Compound  Symmetry  Case  Functional  Remark  Enthalpy of formation [eV/atom]  experimental value
Ru3Ir3Co  R3m  -  r²SCAN  -  0.02  -
ordered PbS0.2Te0.8  C2/m  -  GAM  doubtful: it includes the strain energy of another functional's geometry  -0.26  -
Ni12CoFe3  Amm2  -  r²SCAN  -  -0.09  -
IrRh5Pt2Al8  Fmmm  -  PET-OMat-S (machine-learned potential)  -  -1.02  -
InZnAsTe  R3m  -  r2SCAN+rVV10  -  -0.44  -
BaHfAs2  P63/mmc  -  PET-OMat-S (machine-learned potential)  -  -1.04  -
Mo2ZrSe4Te2  Cm  two-dimensional structure, layer number N = 1  rVV10  -  -0.47  -
ThSrCl6  R-3  -  r²SCAN  doubtful: it includes the strain energy of another functional's geometry  -2.58  -
Mo2Nb  Fd-3m  -  RPA@r2SCAN  -  0.10  -
Sr6S5Se  C2/m  -  MACE-MPA-0 (machine-learned potential)  -  -2.14  -
RbCs3TeSSe4  Cm  -  MACE-MPA-0 (machine-learned potential)  -  -0.83  -
Cu4Ag5  R3  -  PBEsol  -  0.11  -
Bi2LiNa5O8  Cmmm  -  r²SCAN  -  -1.53  -
RuCu3Ni5  Imm2  -  r²SCAN  -  0.11  -
In4Ag  I4/mmm  -  SCAN+rVV10  doubtful: it includes the strain energy of another functional's geometry  0.01  -
Ag4Au  I4/m  -  PET-MAD-S 1.6 (machine-learned potential)  -  -0.04  -
GaAl3Ge4O14  P1  -  TPSS  doubtful: it includes the strain energy of another functional's geometry  -2.12  -
Be2Sn2PbCdSe6  Pm  -  PBEsol  -  -0.46  -
TaTi2NaO6  R-3  -  PBEsol  -  -2.75  -
AlGaAsSb  Cm  -  PET-MAD-S 1.6 (machine-learned potential)  -  0.04  -
HfZrAg2  P4mm  -  LAK  doubtful: it includes the strain energy of another functional's geometry  0.01  -
Ga2CdZn2La2  C2/m  -  BEEF-vdW  doubtful: it includes the strain energy of another functional's geometry  -0.46  -
RbPO3 (rubidium metaphosphate)  P2_1/c  -  MACE-MPA-0 (machine-learned potential)  -  -2.43  formation enthalpy -1237 kJ/mol (298.15 K, National Bureau of Standards evaluation of decomposition pressures)
Ge3Te4  R-3m  two-dimensional structure, layer number N = 1  rVV10  -  0.01  -
Ni4TiZrHfAsP3  Pm  -  r²SCAN  -  -1.00  -
NiCoIr2  I4/mmm  -  MACE-MPA-0 (machine-learned potential)  -  0.05  -
NbLuLa2O7  Ama2  -  PBEsol  -  -3.42  -
In2Ag2S3Te  C2  -  PBEsol  -  -0.37  -
CdNbVO6  Amm2  -  HSE06  -  -2.25  -
GaAuS2  R-3m  -  HSE06  -  -0.48  -
Al5P2AsSb2  R3m  -  GAM  doubtful: it includes the strain energy of another functional's geometry  0.27  -
Ta3SiGe5  C2  -  PET-OMat-S (machine-learned potential)  -  -0.26  -